DFT results

silver(I) bromide [Fm-3m], same cell size and shape as AgCl by GW (G0W0@PBE) → calculated lowest direct band-gap energy E_dir 4.071 eV; vs measured: unstrained AgBr (phase not stated): smallest direct gap = 4.44 eV (4.2 K, exciton peak plus binding energy, optical absorption)
face-centered cubic zirconium by SevenNet-0 (machine-learned potential) → V/N 23.5 Å³/atom; vs measured: Zr (Im-3m): volume = 23.72 Å³/atom (diffraction)
CdInAlO4 [Imma], -1.2% (001) biaxial strain by DFT (PBE) → longest O–X distance (X = first-shell neighbor) 2.229 Å, strain along the (001) plane normal 1.431 %
ordered SnS1.25Se0.75 [R3m], +1.6% (0001) biaxial strain by MACE-MPA-0 (machine-learned potential) → V/N 26.1 Å³/atom
Hf2Si2PBr [P4mm], same cell size and shape as Hf2Si2PCl by PET-OMAD-S (machine-learned potential) → VRH shear modulus G 94.98 GPa, E_VRH 233.4 GPa, second-order elastic constant C11 235.5 GPa, second-order elastic constant C12 102.8 GPa, second-order elastic constant C13 90.26 GPa, second-order elastic constant C33 252.8 GPa
indium(III) phosphide [P6_3mc], same cell size and shape as InAs by PBE+D3(BJ) → second-order elastic constant C44 24.26 GPa, ν_VRH 0.182, longitudinal acoustic velocity (polycrystalline average) 4.187 km/s, aggregate shear-wave velocity V_S 2.610 km/s, Debye temperature (elastic) 280.0 K; vs measured: unstrained InP (F-43m): Poisson's ratio = 0.292 (isotropic average of measured elastic constants); unstrained InP (zincblende, F-43m): longitudinal speed of sound = 5.13 km/s (300 K), transverse speed of sound = 3.1 km/s (300 K), Debye temperature = 321 K (0 K)
Eu2CrC4 [Ibam] by PBE+U → net spin moment 1.53 μB per atom
Fe3NiSb12 [R-3] by DFT (PBE) → unit-cell parameter a 12.94 Å, unit-cell edge length c 7.954 Å
YInAlN3 [P3m1] by DFT (PBEsol) → electron band mass 0.43 m₀
vanadia [P2_1/c] by DFT (r2SCAN) → electron band mass 1.04 m₀
MgZnSiGeO6 [R3], +1% uniaxial strain along [0001], other dimensions held by PET-OMat-S (machine-learned potential) → strain-induced change in total energy 0.834 meV atom⁻¹, uniaxial stress σ (positive in tension) 2.719 GPa
B2 FeCo [Pm-3m] by DFT (PBEsol) → theoretical density 8.702 g/cm³, average nearest-neighbor distance 2.423 Å, unit-cell parameter a 2.798 Å, mean Co-site bond distance (CN = 12) 2.548 Å; vs measured: density = 8.23 g/cm³ (wairauite, calculated from X-ray cell), a = 2.856 Å